First-principles data

ZnCdAsBr [R3m], lattice fixed to that of CdZnAsI by r²SCAN0 → calculated Eg 0.84 eV
VNaO2 [C2/m], +0.8% isotropic strain within the (100) plane by r²SCAN+rVV10 → net magnetization 0.00 μB per atom
PbTlI3 [Pm-3m] by PBEsol0 → calculated Eg 2.49 eV [lab value: PbTlI3 (perovskite-like): band gap 2.3 eV]
Fe2Co3Pt3 [P-4m2], +1.5% shear strain between [001] and [100] by PET-OMat-S (machine-learned potential) → strain energy per atom 1.323 meV atom⁻¹, shear stress 2.221 GPa
ordered W0.5Mo0.5O3 [P21] by mBJ (remark: doubtful) → electron band mass 0.76 m_0
CuPt-ordered GaP0.5As0.5, -1.5% isotropic strain within the (11-20) plane by GFN1-xTB (tight binding) → softest optical mode frequency at q = 0 (negative if unstable) 55.89 cm-1
FeCo2Ni [Pmmm] by DFT (PBEsol) → density of states N(E) averaged over approximately EF ± 0.2 eV 1.111 states/eV per atom, mean carrier speed at the Fermi energy 2.587 10⁵ m/s, spin polarization near EF -66.64 %, largest atomic spin magnetic moment 2.463 μ_B
CoRhAs [Pnma], +3.6% strain along [010], no Poisson relaxation by DFT (PBEsol) → net magnetization 0.15 μB per atom
Ti2NbHfO8 [Pm] by DFT (PBEsol) → net magnetization 0.05 μB per atom
Hg3SSe2 [I-4m2] by DFT (r2SCAN) → G_Hill 13.43 GPa, VRH Young's modulus 37.11 GPa, c11 76.11 GPa, c12 33.59 GPa, c13 47.44 GPa, c33 61.26 GPa
ordered In0.5Ga0.5Te [I4/mcm] by PET-OMAD-S (machine-learned potential) (remark: without LO-TO splitting) → highest Γ-point phonon frequency 212 cm-1
ordered PtGe0.25Si0.75 [Cmc21] by TPSS → density of states N(E) averaged over approximately EF ± 0.4 eV 0.258 states/eV per atom
β-Si3N4, initialized in the P63 phase by DFT (LDA) → volume per atom 10.4 Å^3/atom [lab value: volume 10.39 Å³/atom (200 K, diffraction)]
Zn4ZrP2As2 [P4/mmm] by MACE-MPA-0 (machine-learned potential) → volume per atom 20.2 Å^3/atom
InCuLi2 [Fm-3m] by PBEsol+D3(BJ) → formation energy from the elements -0.16 eV atom⁻¹
ordered Zn0.5Hg0.5S0.5Se0.5 [P3m1], under 1.5 GPa pressure by DFT (r2SCAN) → unit-cell parameter a 4.052 angstrom, unit-cell edge length c 6.697 angstrom, density 6.575 g/cm^3, average distance from each atom to its closest neighbor 2.405 angstrom, shortest Hg–neighbor distance in the first coordination shell 2.542 angstrom, largest Hg–ligand distance in the first coordination shell 2.620 angstrom